Cd$_{2}$SSe (space group I2$_{1}$2$_{1}$2$_{1}$), -2% (001) biaxial strain | Stillinger-Weber (force field) | E(ε) − E(0) 7.275 meV per atom | mean in-plane normal stress in the tension-positive convention -2.267 GPa
Ti$_{5}$SiN$_{8}$ (space group R$\bar{3}$m) | PET-MAD-S 1.6 (machine-learned potential) | E$_{f}$ -1.47 eV/atom
LiMg$_{2}$ (space group P$\bar{3}$m1), uniaxial [11$\bar{2}$0] strain of +1.5% | PBEsol | DOS near E$_{F}$ (about ±0.2 eV) 0.425 states/eV per atom | E(ε) − E(0) 0.596 meV per atom | σ$_{uniaxial}$ (tensile > 0) 0.346 GPa
orthorhombic tridymite (SiO2) (space group C2221), -2.4% biaxial strain in the (001) plane | Tersoff (force field) | E(ε) − E(0) 7.881 meV per atom | mean in-plane normal stress in the tension-positive convention -3.318 GPa
Sr2VO3F (space group P4/nmm) | PBE+U | lattice parameter along the a axis 3.949 Å | cell parameter along the c axis 13.16 Å
Au (space group Fm-3m) | PET-OMat-S (machine-learned potential) | average volume per atom 17.9 Å3/atom [measured: volume 16.96 Å³/atom (diffraction)]
Ti3Mo3Al2C4 (space group P3m1), at 5 GPa | PBE | DOS near E$_{F}$ (about ±0.4 eV) 0.417 states/eV per atom
WCrO6 (space group P4212) | PBEsol | average volume per atom 13.1 Å3/atom
rock-salt LaS (space group Fm$\bar{3}$m) | PW91 | DOS near E$_{F}$ (about ±0.2 eV) 0.584 states/eV per atom | mean Fermi speed 6.846 10⁵ m/s
BaSrZr$_{2}$O$_{6}$ (space group P4/mmm), uniaxial [001] strain of +2.4% | PBEsol | conduction-band effective mass 0.49 mₑ
ZnSnPAs (space group Pmm2), +0.5% uniaxial strain along [010] | PET-OMat-S (machine-learned potential) | minimum optical phonon frequency ω$_{min}$ at the Γ point (imaginary modes negative) 67.91 cm-1
ZnHgTe$_{2}$ (space group P3m1) | PBEsol | E$_{f}$ -0.24 eV/atom
Cd4Hg2SeS5 (space group P3m1), +4.5% biaxial strain in the (11-20) plane, other dimensions held | PBEsol | E(ε) − E(0) 38.55 meV per atom | mean in-plane normal stress in the tension-positive convention 4.871 GPa
IrPdNi₂Si₄ (space group Pm, monoclinic) | r2SCAN+rVV10 | DOS near E$_{F}$ (about ±0.2 eV) 0.240 states/eV per atom
InGa3AlSb5 (space group Imm2), -1.2% biaxial strain in the (001) plane | MACE-MPA-0 (machine-learned potential) | E(ε) − E(0) 1.750 meV per atom | mean in-plane normal stress in the tension-positive convention -0.760 GPa
Pb$_{3}$Si$_{5}$C$_{4}$ (space group P3m1), at 12 GPa | LDA | DOS near E$_{F}$ (about ±0.4 eV) 0.198 states/eV per atom
perovskite KZnF$_{3}$, under uniaxial strain of +2% in the [001] direction, other dimensions fixed | rSCAN | conduction-band effective mass 0.46 mₑ
NbW$_{2}$SnSi$_{5}$ (space group Cm) | PBEsol | DOS near E$_{F}$ (about ±0.2 eV) 0.286 states/eV per atom
AgSbV$_{2}$O$_{6}$ (space group R3) | optB88-vdW | E$_{f}$ -1.96 eV/atom
Ce$_{2}$SnSiO$_{8}$ (space group I$\bar{4}$m2), -2% (110) biaxial strain | SevenNet-0 (machine-learned potential) (remark: without LO-TO splitting) | top zone-centre optical mode 840 cm-1
CuBiSCl2 (space group Cmcm), -2% uniaxial strain along [100] | LDA (remark: doubtful) | hole effective mass (harmonic mean over directions) 0.983 mₑ
GdScS$_{3}$ (space group Pnma) | PBE+U | average volume per atom 21.8 Å3/atom [measured: volume 21.24 Å³/atom (diffraction)]
α-GeSe, uniaxial [001] strain of -1.5% | MS2 | hole effective mass (harmonic mean over directions) 0.322 mₑ
As4Se3S3, sheet, +2% uniaxial strain along a shortest lattice vector | PBE0@PBE | computed bandgap energy 3.25 eV